Calculated properties

CoNi3GeSi3 (Pm), +2% biaxial strain in the (001) plane | r²SCAN (remark: doubtful: the average over energy may be far from the value at the Fermi level itself, and can even change the other way) | electronic density of states near the Fermi level (within about 0.2 eV) 0.276 states/eV per atom
ordered Mg$_{0.5}$Zn$_{0.5}$O (Cmmm, orthorhombic), +1.6% biaxial strain parallel to (001) | r²SCAN | lowest ω$_{opt}$(Γ) (< 0 if imaginary) 77.46 cm⁻¹
Zn$_{3}$BeS$_{4}$ (P3m1, trigonal), -2% biaxial strain parallel to (11-20) | r²SCAN | a-axis lattice constant 3.675 Å | c-axis lattice parameter 12.01 Å | density 3.870 g/cm3 | avg. NN distance r$_{NN}$ 2.223 Å | shortest Be nearest-neighbour distance 2.079 Å | longest Be–neighbour distance in the first coordination sphere 2.242 Å
β-brass (CuZn) (Pm-3m) | r²SCAN | mean atomic volume 12.5 Å³ per atom; vs measured: volume 12.77 Å³/atom (diffraction)
ordered TiW$_{0.5}$Mo$_{0.5}$C$_{2}$ (C2/m, monoclinic), +2% biaxial strain parallel to (001) | r²SCAN | a-axis lattice constant 10.44 Å | lattice constant b 3.120 Å | c-axis lattice parameter 5.252 Å | density 8.350 g/cm3 | avg. NN distance r$_{NN}$ 2.161 Å | shortest Ti nearest-neighbour distance 2.153 Å
ScBi2FeO6 (R3) | PET-OMat-S (machine-learned potential) | C$_{44}$ 45.05 GPa | Poisson's ratio ν$_{H}$ in the Hill approximation 0.297 | polycrystalline longitudinal sound velocity 4.703 km s⁻¹ | transverse elastic wave velocity in the polycrystal 2.527 km s⁻¹ | Debye temperature from elastic constants 353.1 K
Ga2SeS, sheet | HSE06 | theoretical direct band gap 3.049 eV
PbGeCSi (P3m1, trigonal), -3.6% biaxial strain parallel to (0001) | PBE (remark: doubtful: it includes the strain energy of another functional's geometry) | strain energy per atom 72.54 meV atom⁻¹
24R-SiC (R3m, rhombohedral), [1-100]–[0001] shear strain: +1.5% | PET-OMat-S (machine-learned potential) | strain energy per atom 1.179 meV atom⁻¹ | σ$_{shear}$ 2.392 GPa
VLiCs$_{2}$S$_{4}$ (Fddd, orthorhombic), [010] axis strained uniaxially by -1.2% | LDA | harmonic mean of the directional hole effective masses 1.798 mₑ | strain energy per atom 0.218 meV atom⁻¹ | σ (uniaxial, tension positive) -0.212 GPa
Sb2AsPS8, sheet | r²SCAN | ionization potential (IP) 5.84 eV
ZrSiO4 (Imm2) | PBE | effective mass of electrons 0.68 mₑ
Mo$_{5}$Ge$_{3}$ (P6$_{3}$/mcm, hexagonal) | PBE | mean atomic volume 15.5 Å³ per atom
CdZnSeTe (P3m1), -3% uniaxial strain along [1-100] | PBE | lowest ω$_{opt}$(Γ) (< 0 if imaginary) 37.21 cm⁻¹
Bi$_{2}$AgMg$_{4}$Sb$_{3}$ (Pm, monoclinic) | PBE | theoretical band-gap energy 0.00 eV
ordered Pb$_{3}$SnSe$_{1.5}$Te$_{2.5}$ (Amm2, orthorhombic), (001) in-plane biaxial strain of +1%, no out-of-plane cell relaxation | GFN1-xTB (tight binding) | strain energy per atom 5.019 meV atom⁻¹ | mean in-plane stress (negative in compression) 2.872 GPa